Calculated properties

CaSiO3 [Pm-3m], on the lattice of PbSiO3 | PBE0@PBE | calculated band gap 4.4 eV
HfZr3O8 [P-42m] | PBEsol | static dielectric constant 54
Fe6CoPt [Amm2, No. 38] | PBEsol | density 10.36 g/cm³ | mean distance to the nearest neighbour 2.453 Å | lattice constant a 4.034 Å | lattice constant b 5.768 Å | lattice constant c 8.114 Å | mean distance from the Pt site to its 8 nearest neighbours 2.513 Å
Al5InN4As2 [Cm, No. 8], +2.4% [001] uniaxial strain, lateral dimensions fixed | PBEsol | density of states within about 0.4 eV of the Fermi level 0.057 states/eV per atom | energy relative to the unstrained cell 4.855 meV/atom | uniaxial stress, positive in tension 4.413 GPa
Hf2TiC3 [P-3m1, No. 164], under biaxial strain of +1.5% in the (0001) plane | PBE | lattice constant a 3.274 Å | lattice constant c 7.800 Å | density 10.11 g/cm³ | mean distance to the nearest neighbour 2.282 Å | shortest distance from Ti to its first shell of neighbours 2.248 Å | longest distance from Ti to its first shell of neighbours 2.248 Å
RbVCl3 [P6_3/mmc, No. 194], under biaxial strain of +1.5% in the (0001) plane | PBE | volume 28 Å³ per atom [measured: unstrained RbVCl3 (P63/mmc): volume = 25.77 Å³/atom (diffraction)]
K2NaCl3 [P-3m1, No. 164], P-3m1 ordering, 17% unlike pairs | HSE06@PBE | calculated band gap 6.1 eV
hcp elemental magnesium, P = 1 GPa | r2SCAN | volume 22 Å³ per atom [measured: Mg (P63/mmc) at ambient pressure: volume = 23.24 Å³/atom (diffraction)]
Cd3Ge2MgO6 [P4mm, No. 99] | LAK (remark: doubtful: it includes the strain energy of another functional's geometry) | formation energy -1.1 eV per atom
Co8BN [P-42m, No. 111] | PBEsol | density of states within about 0.2 eV of the Fermi level 1.030 states/eV per atom | spin polarisation near the Fermi level -55.11 % | largest spin moment on one atom 1.212 μB
Eu2Fe12As4P3 [P-6, No. 174] | PBE+U | volume 14 Å³ per atom
Fe6PtNi [P4/mmm, No. 123], under biaxial strain of +1% in the (001) plane | PBEsol | density of states within about 0.2 eV of the Fermi level 0.993 states/eV per atom | spin polarisation near the Fermi level -61.17 % | largest spin moment on one atom 2.691 μB
BaAl2PbO6 [I-42m, No. 121] | r2SCAN (remark: doubtful: it includes the strain energy of another functional's geometry) | formation energy -2.5 eV per atom
Cd2Zn2S3Se [P3m1, No. 156] | PBE | hole mass (harmonic mean over directions) 0.362 m_e
GeSe (germanium(II) selenide), two-dimensional structure | PBEsol | mean in-plane Young's modulus of the sheet 47.20 N/m
In4SeS3 [P1, No. 1] | GW (G0W0@PBE) | calculated band gap 1.8 eV
TlGaSe2 [I4/mcm] | LDA | volume 24 Å³ per atom [measured: volume = 26.01 Å³/atom (diffraction)]
CuSn3O4, two-dimensional structure | PBEsol | density of states within about 0.2 eV of the Fermi level 0.098 states/eV per atom
Ca2ZrTiO4S2 [I4mm, No. 107] | PBE (remark: doubtful) | hole mass (harmonic mean over directions) 1.017 m_e
LaScF6 [P2/m, No. 10] | SCAN (remark: doubtful) | mean electron effective mass 4.03 electron masses
GeTe [F-43m] | PBE | density 4.313 g/cm³ | mean distance to the nearest neighbour 2.925 Å | lattice constant a 6.756 Å | shortest distance from Ge to another atom 2.925 Å [measured: GeTe (rhombohedral, R3m): density = 6.19 g/cm³]
ZnSnBr6, two-dimensional structure, biaxial strain ε_∥ = +1% | HSE06 | calculated smallest direct gap 3.234 eV
BaCa3 [Fm-3m, No. 225] | PBE+SOC | calculated band gap 0.0 eV
TaNbN2 [P-6m2, No. 187] | r²SCAN+D3(BJ)-ATM | elastic constant C13 172.7 GPa | elastic constant C33 690.2 GPa | elastic constant C44 224.5 GPa | Poisson's ratio (Hill average) 0.233 | longitudinal speed of sound in a polycrystal 7.444 km/s | transverse speed of sound in a polycrystal 4.391 km/s
SnO (tin(II) oxide) [R-3m, No. 166], lattice parameters set to NiO values | PBE | calculated band gap 0.0 eV [measured: unstrained SnO (P4/nmm): band gap = 0.7 eV]
LiAg2 [P-62m, No. 189], -3.6% [1-100] uniaxial strain, lateral dimensions fixed | MACE-MPA-0 (machine-learned potential) | energy relative to the unstrained cell 5.499 meV/atom | uniaxial stress, positive in tension -2.986 GPa
TaIrTe4, sheet, -0.5% biaxial strain in its plane | r2SCAN | work function 4.5 eV
SbNbTe4, two-dimensional structure, ΔL/L_0 = +3% along the in-plane direction orthogonal to a shortest lattice vector, other dimensions clamped | LDA | work function 4.7 eV
Ti2CSn MAX phase [P6_3/mmc, No. 194] | WC | density of states within about 0.2 eV of the Fermi level 0.448 states/eV per atom
Ti2SnSiO8 [Pmmm, No. 47], P = 4 GPa | r2SCAN | lattice constant a 2.935 Å | lattice constant b 6.402 Å | lattice constant c 6.463 Å | density 5.066 g/cm³ | mean distance to the nearest neighbour 1.891 Å | shortest distance from O to its first shell of neighbours 1.856 Å
Sn6C5Ge [Cm, No. 8] | revTPSS | density of states within about 0.4 eV of the Fermi level 0.086 states/eV per atom
cubic perovskite caesium cadmium fluoride [Pm-3m, No. 221] | HSE06@PBE | calculated band gap 5.3 eV